Calculated properties

[EAM (force field)] Al12Ag3Au (Im-3m): bulk modulus = 94 GPa
[r²SCAN] ordered Ge0.4Si0.6 (C2/m, No. 12), As_Ge center (next to 1 Ge and 3 Si), site fraction 1/12: lattice constant a = 12.96 Å, lattice constant b = 3.903 Å, lattice constant c = 9.555 Å, mean distance from the doped site to its 4 nearest neighbours = 2.455 Å, change in volume per atom = -0.238 %
[PBE+D3(BJ)] diantimony triselenide (Pnma, No. 62): lattice constant a = 11.68 Å, lattice constant b = 3.987 Å, lattice constant c = 11.32 Å, density = 6.052 g/cm³, mean distance to the nearest neighbour = 2.691 Å, mean distance from Se to its nearest neighbour = 2.698 Å; vs measured: a = 11.788, b = 3.979, c = 11.635 Å (300 K, powder XRD, on the paper's own axes), density 5.81 g/cm³ (orthorhombic)
[r²SCAN] ordered Zr0.2Ti0.8N (I4/m, No. 87), (001) face, film thickness 6.5 Å: calculated band gap = 0.00 eV
[HSE] Zn2Cd2S3Se (P3m1, No. 156), Li_Cd center (next to 1 S and 3 Se), site fraction 1/8 (remark: doubtful): net spin moment of the cell = 0.000 μB, largest spin moment on one atom = 0.000 μB
[SevenNet-0 (machine-learned potential)] Hg3S2Se (I-4m2, No. 119): volume = 28.3 Å³/atom
[PW91] Pt3VSe8 (P-3m1, No. 164), two-dimensional structure, 2 monolayers: work function = 5.22 eV
[rev-vdW-DF2] GeSb2Se4 (R3m, No. 160), two-dimensional structure, layer count 1 (remark: doubtful): electron affinity = 4.97 eV